First-principles data

tetragonal strontium molybdate was studied in PBEsol+SOC, where its computed widest gap near the Fermi level equals 3.729 eV and its computed gap between filled and empty levels equals 3.729 eV.
Within r2SCAN, the neutral H interstitial in monoclinic Ga5AlAs5Sb in #8 (36-atom host supercell) is found to have a computed widest gap near the Fermi level of 0.806 eV and a computed gap between filled and empty levels of 0.000 eV.
Ba substituting for K in K2NaMnCl6 in I4/m (1 in 6) was studied in r2SCAN+rVV10, where its computed widest gap near the Fermi level equals 1.535 eV and its computed gap between filled and empty levels equals 0.000 eV.
Experimentally, undoped WO3 (P21/c) has a band gap of 2.7 eV. Within r2SCAN+rVV10, Ni on the W site in α-tungsten(VI) oxide in #130 (12.5% Ni doping) (remark: doubtful: the cells may differ in a second way, such as a distortion that only some of them made, so their differences needn't come from the stated change) is found to have a computed widest gap near the Fermi level of 0.444 eV and a computed gap between filled and empty levels of 0.275 eV.
Mn on the vanadium site in wolframite-type indium vanadate in #13 (sublattice concentration 1/4) was studied in DD-r2SCANH, where its computed widest gap near the Fermi level equals 1.857 eV, its computed gap between filled and empty levels equals 0.903 eV, its net spin moment of the cell equals 2 μB and its largest spin moment on one atom equals 2.586 μB.
Within r2SCAN+D3(BJ)-ATM, the neutral O interstitial in trigonal LiBaInCl6 in #149 (27-atom host supercell) is found to have a computed widest gap near the Fermi level of 3.471 eV and a computed gap between filled and empty levels of 3.471 eV.
A neutral Te monovacancy (site 1 of 4) in triclinic CdZnSeTe in #1 (32-atom host supercell) was studied in HSE06, where its computed widest gap near the Fermi level equals 1.596 eV and its computed gap between filled and empty levels equals 1.596 eV.
A neutral Ga monovacancy (site 4 of 6) in rhombohedral InGa6As7 in #160 (42-atom host supercell) was studied in HSE06 (remark: doubtful: a hybrid seldom loses a moment, so this one has probably kept a false state from its start), where its computed widest gap near the Fermi level equals 0.336 eV, its computed gap between filled and empty levels equals 0.000 eV, its net spin moment of the cell equals 0.003 μB and its largest spin moment on one atom equals 0.024 μB.
Within HSE06, a neutral Ag monovacancy in rhombohedral Ag3VS3Se in #160 (32-atom host supercell) is found to have a computed widest gap near the Fermi level of 1.556 eV and a computed gap between filled and empty levels of 0.000 eV.
Bi on the Sn site in monoclinic HfSnS4 in #12 (sublattice concentration 1/6) was studied in rVV10, where its computed widest gap near the Fermi level equals 0.317 eV and its computed gap between filled and empty levels equals 0.000 eV.
Within HSE06, Ti on the In site in rhombohedral InGaAl2O6 in #148 (sublattice concentration 1/4) is found to have a computed widest gap near the Fermi level of 2.806 eV, a computed gap between filled and empty levels of 2.481 eV, a net spin moment of the cell of 1 μB and a largest spin moment on one atom of 0.889 μB.
orthorhombic MgCrGaS4 in #74 was studied in evGW0@r2SCAN, where its computed widest gap near the Fermi level equals 1.993 eV and its computed gap between filled and empty levels equals 1.993 eV.
Within HSE06, cubic SiN2 in #205 is found to have a computed widest gap near the Fermi level of 6.768 eV and a computed gap between filled and empty levels of 6.768 eV.
Within r2SCAN+rVV10, a neutral O monovacancy in tetragonal CrOF3 (chromium oxide trifluoride) in #76 (40-atom host supercell) is found to have a computed widest gap near the Fermi level of 0.960 eV and a computed gap between filled and empty levels of 0.960 eV.
Li2BaCaP2 in P-3m1 was studied in M06, where its computed widest gap near the Fermi level equals 2.141 eV and its computed gap between filled and empty levels equals 2.141 eV.
When CdSnP2 (I-42d) is measured, the band gap is 1.17 eV (chalcopyrite, 298 K, direct). cadmium tin phosphide chalcopyrite was studied in SOGGA, where its computed widest gap near the Fermi level equals 0.395 eV and its computed gap between filled and empty levels equals 0.395 eV.
When TiS2 (P-3m1) is measured, the band gap is 0.3 eV (give or take 0.1, an indirect gap, at an unstated temperature, by angle-resolved photoemission, on a nearly stoichiometric sample). Within GFN1-xTB (tight binding), a neutral Ti monovacancy in tetragonal TiS2 (titanium(IV) sulfide) in #87 (36-atom host supercell) is found to have a computed widest gap near the Fermi level of 0.549 eV and a computed gap between filled and empty levels of 0.549 eV.
SiSSe in C2/m was studied in HSE06+D3, where its computed widest gap near the Fermi level equals 3.400 eV and its computed gap between filled and empty levels equals 3.400 eV.
As measured, undoped Zn3V2O8 (Cmce) has a band gap of 2.96 eV (powder, UV-vis absorption edge with integrating sphere). As substituting for O (4-fold site) in Zn3V2O8 in Cmce (1 in 16) was studied in HISS (remark: doubtful), where its computed widest gap near the Fermi level equals 1.180 eV.
tetragonal MgAg2SnSe4 in #121 was studied in HSE06 (remark: doubtful), where its computed widest gap near the Fermi level equals 1.024 eV.
Within r2SCAN-L, Ga8Te3Se4S in P1 is found to have a computed widest gap near the Fermi level of 0.571 eV and a computed gap between filled and empty levels of 0.571 eV.
Neutral Se on the S site (next to 2 Hf and 1 Ti) in a sheet of Hf2TiS4Se2 (27-atom host supercell) was studied in HSEsol, where its computed widest gap near the Fermi level equals 1.079 eV and its computed gap between filled and empty levels equals 1.079 eV.
Experimentally, CoSb2O6 (P42/mnm) has an optical gap of 1.82 eV (powder, UV-visible spectroscopy) and an ordered moment of 3.3 μB (for Co, give or take 0.2, extrapolated to 0 K, by neutron diffraction). Within HSE06, trigonal CoSb2O6 (cobalt antimonate) in #162 (remark: not the ground state) is found to have a computed widest gap near the Fermi level of 3.031 eV, a computed gap between filled and empty levels of 3.031 eV and a largest spin moment on one atom of 2.775 μB.
Cd2ZnTe3 in P1 was studied in HSE06, where its computed widest gap near the Fermi level equals 1.595 eV and its computed gap between filled and empty levels equals 1.595 eV.